{"formula": "AlInGaP₂As", "sg": "#25", "case": "2:2 superlattice", "xc": "HSE06@PBE", "calculated band gap E_g [eV]": 1.84}
{"formula": "Ga2TeSe", "case": "sheet, two layers, parallel, Te over Ga", "xc": "DFT (LDA)", "calculated direct band gap [eV]": 0.810}
{"formula": "Hf₂TiSnC₂O₂", "sg": "#6", "case": "1:1 superlattice", "xc": "SevenNet-0 (machine-learned potential)", "volume [Å³ per atom]": 14.5}
{"formula": "Mg3P2", "sg": "Pn-3m", "xc": "DFT-PBEsol", "crystal density [g/cm³]": 2.091, "average distance from each atom to its closest neighbor [angstrom]": 2.591, "unit cell dimension a [angstrom]": 5.983, "mean interatomic distance between phosphorus and its 6 nearest neighbouring atoms [angstrom]": 2.591, "measured": "a = 5.92 Å (diffraction); Mg3P2 (Ia-3): density 2.055 g/cm³"}
{"formula": "ordered In₀.₅Al₀.₅As₀.₂₅P₀.₂₅Sb₀.₅", "sg": "#25", "case": "1:1 superlattice", "xc": "LAK", "average electron effective mass [m0]": 0.11}
{"formula": "Hf₂CN", "sg": "#123", "case": "1:1 superlattice", "xc": "DFT (LDA)", "DOS within ~0.4 eV of E_F [states/eV per atom]": 0.221}
{"formula": "Hf₃CN", "sg": "#155", "xc": "MACE-MPA-0 (machine-learned potential)", "VRH shear modulus G [GPa]": 103.9, "aggregate Young's modulus Y (VRH) [GPa]": 269.4, "C11 [GPa]": 371.1, "C12 [GPa]": 152.5, "C13 [GPa]": 135.1, "C33 [GPa]": 400.7}
{"formula": "WSTe", "case": "2D form, bilayer, parallel stacking, S over W", "xc": "DFT (LDA)", "bilayer E_bind per unit area [J/m2]": 0.358}